* NiSBr, sheet, uniaxially strained by +3% along a shortest lattice vector: LDA computed bandgap 0.00 eV
* B2 MgAg in Pm-3m, +3% biaxial strain in the (001) plane, other dimensions held: PBEsol computed bandgap 0.00 eV [measured: unstrained MgAg (Pm-3m): band gap 0 eV (metallic, no gap)]
* Sn₂GeSi₅ in #6: r²SCAN distance from silicon to the closest atom in its first coordination shell 2.373 Å, maximum first-shell Si–neighbour separation r_max 2.568 Å
* ScCdInO₄ in #160: SevenNet-l3i5+D3(BJ) (machine-learned potential) C44 26.18 GPa, Poisson's ratio from the Hill-averaged bulk and shear moduli 0.382, isotropic aggregate VP 5.688 km s⁻¹, aggregate shear-wave velocity VS 2.490 km s⁻¹, θD^el 347.6 K
* ScGaN₂ in #123: PBEsol (remark: doubtful) G_VRH 139.2 GPa, Young's modulus E in the Hill approximation 341.1 GPa, C11 425.4 GPa, C12 73.15 GPa, C13 131.7 GPa, C33 336.4 GPa
* molybdenum(VI) oxide, sheet: PBEsol computed lowest direct bandgap 2.543 eV
* Cs2AuInBr6 in I4/mmm: AM05 (remark: doubtful: it includes the strain energy of another functional's geometry) formation energy -1.10 eV atom⁻¹
* tantalum phosphide in #187: PBE (remark: without LO-TO splitting) highest Γ-point phonon frequency 361 cm⁻¹ [measured: TaP (I41md): highest zone-centre phonon 411 cm⁻¹ (single crystal, Raman at room temperature)]
* Ge₂SiC in #187, at 4 GPa: rev-vdW-DF2 calculated density 4.956 g/cc, mean distance to the closest neighbouring atom 2.274 Å, distance from silicon to the closest atom in its first coordination shell 2.312 Å, maximum first-shell Si–neighbour separation r_max 2.312 Å, dilatation ΔV/V -29.76 %
* Rb₂BiNbO₆ in #225: r²SCAN isotropic aggregate VP 6.581 km s⁻¹, aggregate shear-wave velocity VS 3.988 km s⁻¹, θD^el 543.9 K
* Co₃Ni₃Sb₂ in #99: LDA formation energy -0.11 eV atom⁻¹
* SrCdZnAs₂ in #156: r2SCAN+D4 volume per atom 24.0 Å³/atom
* LaZn₂ in #74, (001) biaxial strain, ε = +0.8%: PBEsol DOS within ~0.2 eV of EF 0.786 states/eV per atom, elastic strain energy 0.600 meV atom⁻¹, average of the two in-plane principal stresses (tension taken as positive) 0.679 GPa
* MgO in Fm-3m, +3% biaxial strain in the (111) plane, other dimensions held: GW (G0W0@PBE) computed bandgap 6.35 eV [measured: unstrained MgO (rock-salt, Fm-3m): band gap 7.8 eV (approximate)]
* GeSnS2Se2, sheet, -1.2% biaxial strain in its plane: PET-OMAD-S (machine-learned potential) elastic strain energy 3.259 meV atom⁻¹, average in-plane stress σ2D (+ tensile, − compressive) -1.189 N/m
* antifluorite Li2Te in Fm-3m, -1.5% uniaxial strain along [001]: PBE computed bandgap 2.36 eV
* Ni4SiGe3 in Pmn21: PBEsol DOS within ~0.4 eV of EF 0.285 states/eV per atom
* hafnium germanate in #113, (001) biaxial strain, ε = -1.2%: MACE-MPA-0 (machine-learned potential) elastic strain energy 3.195 meV atom⁻¹, average of the two in-plane principal stresses (tension taken as positive) -3.920 GPa
* Cu₂CdSiO₄ in #164, at the lattice parameters of Cu₂ZnSiO₄: PBE DOS within ~0.2 eV of EF 0.316 states/eV per atom, spin polarisation in the vicinity of the Fermi level -27.41 %, maximum local spin moment 0.106 Bohr magnetons
* manganese iodide, sheet, uniaxially strained by -2% along a shortest lattice vector: PBEsol harmonic mean of the directional hole effective masses 0.518 m0, maximum local spin moment 4.286 Bohr magnetons, elastic strain energy 2.024 meV atom⁻¹, uniaxial stress (tension positive) -0.672 N/m
* AuGaS₂ in #187, at the lattice parameters of AuGaSe₂: LDA DOS within ~0.4 eV of EF 0.594 states/eV per atom
* SnSSe, sheet: PBE electron band mass 0.35 m0
* TaNbW₅Mo in #160, (0001) biaxial strain, ε∥ = +1.6%, ε⊥ = 0: PBEsol (remark: doubtful) DOS within ~0.2 eV of EF 0.395 states/eV per atom
* SnSi₇ in #38: PBEsol (remark: doubtful: the gap is so narrow that the bands may be crossed or inverted) computed lowest direct bandgap 0.234 eV